Simulation summary

## molybdomenite (lead selenite)
HSE06 hybrid DFT results
calculated least direct gap: 4.12 eV
experiment: band gap = 3.17 eV

## Tl2PdCl4 (thallium palladium chloride) (space group P4/mmm)
HSE06 hybrid DFT results
calculated least direct gap: 2.70 eV

## ordered Na0.5Li0.5CuO2 (space group P-1)
HSE06 hybrid DFT results
calculated least direct gap: 2.82 eV

## ordered Sn0.5Si0.5F3 (space group P1)
DFT (PBEsol) results
calculated least direct gap: 5.09 eV
calculated band gap with spin-orbit coupling: 4.86 eV

## ordered Ba0.5Sr0.5TiO3 (space group Cm)
HSE06 hybrid DFT results
calculated least direct gap: 4.12 eV
density: 5.59 g/cm³
experiment: Ba0.5Sr0.5TiO3 (alloy, Pm-3m): smallest direct gap = 3.96 eV (film, optical transmittance)

## ordered Cd0.5Zn0.5S2C2N2 (space group C2)
r2SCAN meta-GGA results
calculated least direct gap: 3.83 eV

## CsKSnClF3 (space group P21/m)
HSE06 hybrid DFT results
calculated least direct gap: 4.77 eV

## KBiHf2O6 (space group Cm)
r2SCAN meta-GGA results
calculated least direct gap: 3.80 eV

## LiPbF3 (lithium lead fluoride) (space group P4mm)
HSE06 hybrid DFT results
calculated least direct gap: 5.51 eV

## Pb2OF2 (space group P4_2/nmc)
HSE06 hybrid DFT results
calculated least direct gap: 4.09 eV
calculated band gap with spin-orbit coupling: 3.71 eV

## Sn7P4Br4 (space group C2/m)
r2SCAN meta-GGA results
calculated least direct gap: 0.79 eV

## LuAgMgS3 (space group P3m1)
HSE06 hybrid DFT results
calculated least direct gap: 2.21 eV

## Al(H2PO2)3 (space group R-3)
HSE06 hybrid DFT results
calculated least direct gap: 7.66 eV

## BiAlO4 (bismuth aluminum oxide) (space group I4_1md)
HSE06 hybrid DFT results
calculated least direct gap: 1.32 eV

## BeW2O7 (beryllium tungsten oxide) (space group C2)
r2SCAN meta-GGA results
calculated least direct gap: 4.14 eV

## BaCu4Te3 (space group Cmcm)
HSE06 hybrid DFT results
calculated least direct gap: 0.94 eV

## Cs2HgO (cesium mercury oxide) (space group R3m)
HSE06 hybrid DFT results
calculated least direct gap: 0.63 eV

## K2ZnI2F2 (space group I4/mmm)
HSE06 hybrid DFT results
calculated least direct gap: 3.77 eV

## Sn2SeS (space group R3m)
HSE06 hybrid DFT results
calculated least direct gap: 0.38 eV

## NaCuTe (sodium copper telluride) (space group P4/nmm)
HSE06 hybrid DFT results
calculated least direct gap: 1.74 eV

## tetragonal antiperovskite lithium hydroxide chloride
HSE06 hybrid DFT results
calculated least direct gap: 6.97 eV

## Sr2(CO3)F2 (space group Cm)
HSE06 hybrid DFT results
calculated least direct gap: 6.82 eV

## Cs3BAs2 (space group C2/c)
r2SCAN+rVV10 results
calculated least direct gap: 1.93 eV

## CuAl2P5 (copper aluminum phosphide) (space group Pmn2_1)
HSE06 hybrid DFT results
calculated least direct gap: 1.69 eV

## Mo2Se3S (space group P-6m2)
HSE06 hybrid DFT results
calculated least direct gap: 1.90 eV

## Ga2AsSeBr (space group Pmn2_1)
HSE06 hybrid DFT results
calculated least direct gap: 2.26 eV
density: 4.35 g/cm³
energy above competing phases: 2 meV/atom

## ordered Zr0.75Ti0.25O2 (space group Fmm2)
r2SCAN meta-GGA results
calculated least direct gap: 3.95 eV

## LiAl(CN2)2 (space group C2/m)
HSE06 hybrid DFT results
calculated least direct gap: 5.13 eV
density: 2.41 g/cm³
energy above competing phases: 85 meV/atom

## thallium(I) phosphate (Tl3PO4) (space group P-3)
r2SCAN+rVV10 results
calculated least direct gap: 3.05 eV

## LuBeF5 (lutetium beryllium fluoride) (space group Pnma)
HSE06 hybrid DFT results
calculated least direct gap: 9.73 eV

## Ni2Cr2S5 (nickel chromium sulfide) (space group C2/m)
HSE06 hybrid DFT results
calculated least direct gap: 2.15 eV

## LaAcF6 (lanthanum actinium fluoride) (space group Pm-3)
HSE06 hybrid DFT results
calculated least direct gap: 8.14 eV